Calculated properties

Within r²SCAN+rVV10, MgZnTe2 in Pmn21 (at 300 K) is found to have a lattice thermal conductivity of 11 W/(m K), an isotopically pure lattice thermal conductivity of 11 W/(m K), a lattice thermal conductivity in 100 nm grains of 4.3 W/(m K), a lattice thermal diffusivity of 8.5 mm²/s, an isochoric heat capacity of 1.28 MJ/(m³ K) and a heat capacity weighted anharmonic linewidth percent of frequency of 1.0.

Within r2SCAN, orthorhombic SrYCuSe2S in Cmcm (T = 300 K) is found to have a lattice thermal conductivity (a) of 3.0 W/(m K), a lattice thermal conductivity (b) of 1.5 W/(m K) and a lattice thermal conductivity (c) of 1.7 W/(m K).

Na3NbO4 in C2/m (at 300 K) was studied in r2SCAN, where its lattice thermal conductivity (a) equals 2.1 W/(m K), its lattice thermal conductivity (b) equals 1.8 W/(m K) and its lattice thermal conductivity (c) equals 2.1 W/(m K).

PtTe2F in C2/m (at 300 K) was studied in r²SCAN+rVV10, where its lattice thermal conductivity (a) equals 1.2 W/(m K), its lattice thermal conductivity (b) equals 9.9 W/(m K) and its lattice thermal conductivity (c) equals 2.7 W/(m K).

monoclinic CuMg5O6 in C2/m (T = 300 K) was studied in r2SCAN, where its lattice thermal conductivity (a) equals 13 W/(m K), its lattice thermal conductivity (b) equals 14 W/(m K) and its lattice thermal conductivity (c) equals 13 W/(m K).

Within r²SCAN+rVV10, Ba2SrCaSe4 in P2/m (at 300 K) is found to have a lattice thermal conductivity (a) of 4.6 W/(m K), a lattice thermal conductivity (b) of 5.2 W/(m K) and a lattice thermal conductivity (c) of 4.6 W/(m K).

hexagonal Mn3SnO8 in P6_3mc (T = 600 K) was studied in r²SCAN+U, where its lattice thermal conductivity equals 12 W/(m K), its isotopically pure lattice thermal conductivity equals 12 W/(m K), its lattice thermal conductivity in 100 nm grains equals 6.8 W/(m K), its lattice thermal diffusivity equals 3.4 mm²/s, its isochoric heat capacity equals 3.42 MJ/(m³ K) and its heat capacity weighted anharmonic linewidth percent of frequency equals 1.3.

Within r²SCAN+rVV10, orthorhombic Sr3TaP3O in Pnma (T = 300 K) is found to have a lattice thermal conductivity of 4.2 W/(m K), an isotopically pure lattice thermal conductivity of 4.3 W/(m K), a lattice thermal conductivity in 100 nm grains of 2.3 W/(m K), a lattice thermal diffusivity of 3.0 mm²/s, an isochoric heat capacity of 1.42 MJ/(m³ K) and a heat capacity weighted anharmonic linewidth percent of frequency of 1.7.

Sr5CaSe6 in C2/m (at 300 K) was studied in r²SCAN+rVV10, where its lattice thermal conductivity (a) equals 9.0 W/(m K), its lattice thermal conductivity (b) equals 8.3 W/(m K) and its lattice thermal conductivity (c) equals 9.0 W/(m K).

rhombohedral La2OSeF2 in R-3m (T = 600 K) was studied in r2SCAN, where its lattice thermal conductivity equals 1.8 W/(m K), its isotopically pure lattice thermal conductivity equals 1.8 W/(m K), its lattice thermal conductivity in 100 nm grains equals 1.6 W/(m K), its lattice thermal diffusivity equals 0.83 mm²/s, its isochoric heat capacity equals 2.18 MJ/(m³ K) and its heat capacity weighted anharmonic linewidth percent of frequency equals 6.1.

orthorhombic CaTa2O6 (calcium metatantalate) in Pnma (T = 600 K) was studied in r2SCAN, where its lattice thermal conductivity equals 3.2 W/(m K), its isotopically pure lattice thermal conductivity equals 3.2 W/(m K), its lattice thermal conductivity in 100 nm grains equals 2.8 W/(m K), its lattice thermal diffusivity equals 1.0 mm²/s, its isochoric heat capacity equals 3.08 MJ/(m³ K) and its heat capacity weighted anharmonic linewidth percent of frequency equals 4.7.

Within r2SCAN, tetragonal Tb2O(SeO3)2 in P4_2/ncm (T = 300 K) is found to have a lattice thermal conductivity (a) of 2.4 W/(m K), a lattice thermal conductivity (b) of 2.4 W/(m K) and a lattice thermal conductivity (c) of 3.8 W/(m K).

tetragonal Na3WO4Cl in P4/nmm (T = 300 K) was studied in r2SCAN, where its lattice thermal conductivity (a) equals 1.2 W/(m K), its lattice thermal conductivity (b) equals 1.2 W/(m K) and its lattice thermal conductivity (c) equals 0.94 W/(m K).

Within r2SCAN, rhombohedral Ba6Sc2W3O18 in R-3m (T = 300 K) is found to have a lattice thermal conductivity (a) of 3.7 W/(m K), a lattice thermal conductivity (b) of 3.7 W/(m K) and a lattice thermal conductivity (c) of 2.8 W/(m K).

SrGe(BO3)2 in R-3 (at 600 K) was studied in r2SCAN, where its lattice thermal conductivity equals 4.8 W/(m K), its isotopically pure lattice thermal conductivity equals 4.9 W/(m K), its lattice thermal conductivity in 100 nm grains equals 3.7 W/(m K), its lattice thermal diffusivity equals 1.5 mm²/s, its isochoric heat capacity equals 3.22 MJ/(m³ K) and its heat capacity weighted anharmonic linewidth percent of frequency equals 2.7.

trigonal ordered MgSe0.5S0.5 in P3m1 (T = 300 K) was studied in r2SCAN, where its lattice thermal conductivity (a) equals 21 W/(m K), its lattice thermal conductivity (b) equals 21 W/(m K) and its lattice thermal conductivity (c) equals 15 W/(m K).

Within r2SCAN, trigonal BaBiRuO6 in P312 (T = 600 K) is found to have a lattice thermal conductivity of 1.9 W/(m K), an isotopically pure lattice thermal conductivity of 1.9 W/(m K), a lattice thermal conductivity in 100 nm grains of 1.6 W/(m K), a lattice thermal diffusivity of 0.79 mm²/s, an isochoric heat capacity of 2.38 MJ/(m³ K) and a heat capacity weighted anharmonic linewidth percent of frequency of 3.3.

Within r²SCAN+U, trigonal CoU2O6 in P321 (T = 300 K) is found to have a lattice thermal conductivity (a) of 4.4 W/(m K), a lattice thermal conductivity (b) of 4.4 W/(m K) and a lattice thermal conductivity (c) of 6.3 W/(m K).

Within r2SCAN, monoclinic MoMn2P12 in C2/c (T = 300 K) is found to have a lattice thermal conductivity of 29 W/(m K), an isotopically pure lattice thermal conductivity of 30 W/(m K), a lattice thermal conductivity in 100 nm grains of 14 W/(m K), a lattice thermal diffusivity of 13 mm²/s, an isochoric heat capacity of 2.31 MJ/(m³ K) and a heat capacity weighted anharmonic linewidth percent of frequency of 0.19.

Within r2SCAN, tetragonal Na2PdH4 in I4/mmm (T = 300 K) is found to have a lattice thermal conductivity (a) of 4.5 W/(m K), a lattice thermal conductivity (b) of 4.5 W/(m K) and a lattice thermal conductivity (c) of 3.1 W/(m K).

Within r2SCAN, Ba2Zn2As2O in C2/m (at 300 K) is found to have a lattice thermal conductivity of 2.4 W/(m K), an isotopically pure lattice thermal conductivity of 2.4 W/(m K), a lattice thermal conductivity in 100 nm grains of 1.8 W/(m K), a lattice thermal diffusivity of 1.4 mm²/s, an isochoric heat capacity of 1.73 MJ/(m³ K) and a heat capacity weighted anharmonic linewidth percent of frequency of 2.7.

Within r²SCAN+rVV10, orthorhombic ordered BaTe0.25S0.75 in Cmmm (T = 600 K) is found to have a lattice thermal conductivity of 1.4 W/(m K), an isotopically pure lattice thermal conductivity of 1.4 W/(m K), a lattice thermal conductivity in 100 nm grains of 1.0 W/(m K), a lattice thermal diffusivity of 1.2 mm²/s, an isochoric heat capacity of 1.17 MJ/(m³ K) and a heat capacity weighted anharmonic linewidth percent of frequency of 7.9.

tetragonal Hf2ZrPd4Sb4 in I-42m (T = 300 K) was studied in r2SCAN, where its lattice thermal conductivity (a) equals 7.4 W/(m K), its lattice thermal conductivity (b) equals 7.4 W/(m K) and its lattice thermal conductivity (c) equals 6.7 W/(m K).

Within r²SCAN+rVV10, orthorhombic CsDyZnSe3 in Cmcm (T = 600 K) is found to have a lattice thermal conductivity of 0.76 W/(m K), an isotopically pure lattice thermal conductivity of 0.77 W/(m K), a lattice thermal conductivity in 100 nm grains of 0.67 W/(m K), a lattice thermal diffusivity of 0.55 mm²/s, an isochoric heat capacity of 1.39 MJ/(m³ K) and a heat capacity weighted anharmonic linewidth percent of frequency of 4.5.

Within r2SCAN, rutile GeO2 in P42/mnm (at 300 K) is found to have a lattice thermal conductivity of 47 W/(m K), an isotopically pure lattice thermal conductivity of 49 W/(m K), a lattice thermal conductivity in 100 nm grains of 26 W/(m K), a lattice thermal diffusivity of 15 mm²/s, an isochoric heat capacity of 3.01 MJ/(m³ K) and a heat capacity weighted anharmonic linewidth percent of frequency of 0.85. As measured, GeO2 (P42/mnm) has a thermal conductivity of 52.9 W/(m K) (film, 1100 nm, along c, 300 K, time-domain thermoreflectance).

rhombohedral MnInGaS4 in R3m (T = 600 K) was studied in r²SCAN+rVV10 (remark: metallic, and in good metals electrons carry most of the heat; the lattice part leaves out scattering by electrons, so may be too high), where its lattice thermal conductivity equals 2.1 W/(m K), its isotopically pure lattice thermal conductivity equals 2.2 W/(m K), its lattice thermal conductivity in 100 nm grains equals 1.7 W/(m K), its lattice thermal diffusivity equals 1.1 mm²/s, its isochoric heat capacity equals 1.87 MJ/(m³ K) and its heat capacity weighted anharmonic linewidth percent of frequency equals 5.6.

Cu2MgSiSe4 in I-42m (at 600 K) was studied in r2SCAN, where its lattice thermal conductivity (a) equals 2.2 W/(m K), its lattice thermal conductivity (b) equals 2.2 W/(m K) and its lattice thermal conductivity (c) equals 1.8 W/(m K).

monoclinic Ba2Mg2P3 in C2/m (T = 300 K) was studied in r²SCAN+rVV10, where its lattice thermal conductivity (a) equals 2.7 W/(m K), its lattice thermal conductivity (b) equals 4.2 W/(m K) and its lattice thermal conductivity (c) equals 2.5 W/(m K).

rhombohedral ZnIn4P4S in R3m (T = 600 K) was studied in r²SCAN+rVV10, where its lattice thermal conductivity (a) equals 5.0 W/(m K), its lattice thermal conductivity (b) equals 5.0 W/(m K) and its lattice thermal conductivity (c) equals 5.2 W/(m K).

Within r2SCAN, hexagonal SrTiSi3O9 in P-6c2 (T = 300 K) is found to have a lattice thermal conductivity of 3.0 W/(m K), an isotopically pure lattice thermal conductivity of 3.0 W/(m K), a lattice thermal conductivity in 100 nm grains of 2.5 W/(m K), a lattice thermal diffusivity of 1.4 mm²/s, an isochoric heat capacity of 2.10 MJ/(m³ K) and a heat capacity weighted anharmonic linewidth percent of frequency of 2.1.

Within r2SCAN, tetragonal Sn3O4 (tritin tetroxide) in P4_2/mbc (T = 600 K) is found to have a lattice thermal conductivity of 3.4 W/(m K), an isotopically pure lattice thermal conductivity of 3.5 W/(m K), a lattice thermal conductivity in 100 nm grains of 2.4 W/(m K), a lattice thermal diffusivity of 1.5 mm²/s, an isochoric heat capacity of 2.34 MJ/(m³ K) and a heat capacity weighted anharmonic linewidth percent of frequency of 3.9.

Within r2SCAN, trigonal MgCO3 (magnesium carbonate) in P321 (T = 300 K) is found to have a lattice thermal conductivity of 9.5 W/(m K), an isotopically pure lattice thermal conductivity of 9.6 W/(m K), a lattice thermal conductivity in 100 nm grains of 7.5 W/(m K), a lattice thermal diffusivity of 3.6 mm²/s, an isochoric heat capacity of 2.64 MJ/(m³ K) and a heat capacity weighted anharmonic linewidth percent of frequency of 1.3. In experiments on MgCO3 (magnesite, R-3c), the thermal conductivity is 5.83 W/(m K) (polycrystal, 298 K).